How well do first-principles methods describe GdNiB5O10 (P21/c)?

Volume
- calculated, r2SCAN+U: 8.95 Å³/atom
- measured: 8.91 Å³/atom (diffraction)